{"compound": "ordered Sn0.4Ge0.2Si0.4", "space_group": "Imm2", "system": "[100] axis strained uniaxially by +2.4%", "method": "DFT (r2SCAN)", "cell volume per atom [Å³/atom]": 26.5}
{"compound": "CaZn2O3", "space_group": "P3m1", "method": "rigid-ion Morse (force field)", "cell volume per atom [Å³/atom]": 13.8}
{"compound": "Ba2Sr2Sn3Si5", "space_group": "Cm", "system": "-2% (001) biaxial strain", "method": "MACE-MPA-0 (machine-learned potential)", "cell volume per atom [Å³/atom]": 27.3}
{"compound": "SnCSi6", "space_group": "R3m", "method": "PET-OMAD-S (machine-learned potential)", "cell volume per atom [Å³/atom]": 18.6}
{"compound": "cuprite cuprous oxide", "method": "MACE-MPA-0 (machine-learned potential)", "cell volume per atom [Å³/atom]": 13.2, "observed": "volume 12.97 Å³/atom (diffraction)"}
{"compound": "In3Cu5O4", "space_group": "C2", "method": "DFT-PBEsol", "cell volume per atom [Å³/atom]": 16.1}
{"compound": "In2Al2P3Sb", "space_group": "Cmm2", "method": "DFT-PBE", "cell volume per atom [Å³/atom]": 25.8}
{"compound": "AuAlTe2", "space_group": "P-3m1", "method": "PET-OMat-S (machine-learned potential)", "cell volume per atom [Å³/atom]": 25.0}
{"compound": "Zr2NbWC4", "space_group": "C2/m", "method": "PET-OMat-S (machine-learned potential)", "cell volume per atom [Å³/atom]": 11.8}
{"compound": "CuAu-I ordered In0.5Ga0.5As", "method": "DFT-PBEsol", "cell volume per atom [Å³/atom]": 25.4}
{"compound": "Mg2AsCl", "space_group": "R3m", "system": "-3% biaxial strain in the (0001) plane", "method": "LAK", "cell volume per atom [Å³/atom]": 26.0}
{"compound": "ordered PbS0.75Se0.25", "space_group": "Pmmm", "system": "-2.4% (001) biaxial strain", "method": "DFT (r2SCAN)", "cell volume per atom [Å³/atom]": 26.6}
{"compound": "CaPbSn2O6", "space_group": "P4/mmm", "method": "DFT (r2SCAN)", "cell volume per atom [Å³/atom]": 13.2}
{"compound": "cubic lanthanum cobaltite", "system": "under 7.5 GPa pressure", "method": "DFT (r2SCAN)", "cell volume per atom [Å³/atom]": 10.7, "observed": "LaCoO3 (Pm-3m) at ambient pressure: volume 11.15 Å³/atom (diffraction)"}
{"compound": "layered hexagonal scandium nitride", "method": "TPSS", "cell volume per atom [Å³/atom]": 13.6, "observed": "ScN (Fm-3m): volume 10.94 Å³/atom (diffraction)"}
{"compound": "ordered Sn0.2Si0.8C", "space_group": "R3m", "method": "GFN1-xTB (tight binding)", "cell volume per atom [Å³/atom]": 11.7}
{"compound": "NbSiC2", "space_group": "R3m", "method": "PET-OMAD-S (machine-learned potential)", "cell volume per atom [Å³/atom]": 12.2}
{"compound": "ordered ZrBr2.5Cl1.5", "space_group": "P1", "system": "+2.4% (010) biaxial strain", "method": "PBE+D3(BJ)", "cell volume per atom [Å³/atom]": 32.0}
{"compound": "Pd6GeSi2", "space_group": "P-62m", "method": "DFT-PBE", "cell volume per atom [Å³/atom]": 14.8}
{"compound": "ordered Ta0.5Nb0.5P", "space_group": "Pmm2", "method": "PET-MAD-S 1.6 (machine-learned potential)", "cell volume per atom [Å³/atom]": 15.9}
{"compound": "diamond-cubic silicon", "space_group": "Fd-3m", "system": "under 10 GPa pressure", "method": "DFT-PBE", "cell volume per atom [Å³/atom]": 18.7, "observed": "Si (Fd-3m) at ambient pressure: volume 20.02 Å³/atom (diffraction)"}
{"compound": "TaTiRu2Co2", "space_group": "Imm2", "system": "-1.5% (010) biaxial strain", "method": "DFT (r2SCAN)", "cell volume per atom [Å³/atom]": 13.5}
{"compound": "Ru3Ni", "space_group": "Cmc2_1", "system": "[001] axis strained uniaxially by -2%", "method": "DFT-PBE", "cell volume per atom [Å³/atom]": 13.0}
{"compound": "CdMgS2", "space_group": "R3m", "system": "+1% biaxial strain in the (0001) plane", "method": "AM05", "cell volume per atom [Å³/atom]": 24.6}